DFT results

C11b FeAl2 by DFT (PBEsol) => volume per atom 12.5 A^3/atom
RbLaS2 in R-3m by optB88-vdW => volume per atom 30.6 A^3/atom [lab value: volume 30.54 Å³/atom (293 K, diffraction)]
MgSiN2 in P3m1 by SCAN => volume per atom 10.8 A^3/atom
BaMg2Pb2 in P4/nmm by DFT (PBEsol) => volume per atom 29.8 A^3/atom [lab value: volume 30.27 Å³/atom (diffraction)]
AlB3N4 in Cm by DFT (PBEsol) => volume per atom 7.0 A^3/atom
9R-ZnS by DFT-LDA => volume per atom 18.7 A^3/atom [lab value: ZnS (8-layer polytype, P63mc): volume 19.71 Å³/atom (diffraction)]
TiSnSi8C10 in Pm by MACE-MPA-0+D3(BJ) (machine-learned potential) => volume per atom 11.1 A^3/atom
WMoO4Br4 in Pm by optB88-vdW => volume per atom 25.2 A^3/atom
thortveitite-type In2Ge2O7 in C2/m by SevenNet-l3i5 (machine-learned potential) => volume per atom 13.5 A^3/atom [lab value: volume 12.54 Å³/atom (diffraction)]
trigonal Te in P3221 by PBEsol+SOC => volume per atom 32.2 A^3/atom [lab value: volume 33.99 Å³/atom (diffraction)]
Fe3CoNi4B4 in Amm2 by DFT (r2SCAN) => volume per atom 8.8 A^3/atom
TiAsI in P3m1 by rev-vdW-DF2 => volume per atom 25.2 A^3/atom
MgTa2O6 in P42/mnm by PET-OMat-S (machine-learned potential) => volume per atom 11.7 A^3/atom [lab value: volume 11.38 Å³/atom (diffraction)]
CuAu-ordered Ga2AsP in P-4m2 by DFT-LDA => volume per atom 21.2 A^3/atom
Bi3SbSe3Te3 in Cm by PBE+D3(BJ) => volume per atom 30.5 A^3/atom
Si6CSn2Ge3 in Cm by DFT (PBE) => volume per atom 21.2 A^3/atom
Ti3Ni3GeSi2 in P-6 by DFT (PBEsol) => volume per atom 13.0 A^3/atom
Hf2ZrTiCl16 in P1 by PBE+D3(BJ) => volume per atom 26.7 A^3/atom
löllingite-type RuAs2 by DFT (PBEsol) => volume per atom 16.6 A^3/atom [lab value: volume 16.61 Å³/atom (diffraction)]
Tl3AlGa2Se5Te in Cm by r2SCAN+D3(BJ) => volume per atom 28.6 A^3/atom
Ba2LaTaO6 in C2/m by DFT (PBEsol) => volume per atom 15.8 A^3/atom
Mg2AgCuAs2 in P-4m2 by SevenNet-0 (machine-learned potential) => volume per atom 18.1 A^3/atom
CoAgSiGe in Pmc21 by PET-OMat-S (machine-learned potential) => volume per atom 15.2 A^3/atom
In2Ga4Se3S3 in Cm by PBE+D3(BJ) => volume per atom 24.5 A^3/atom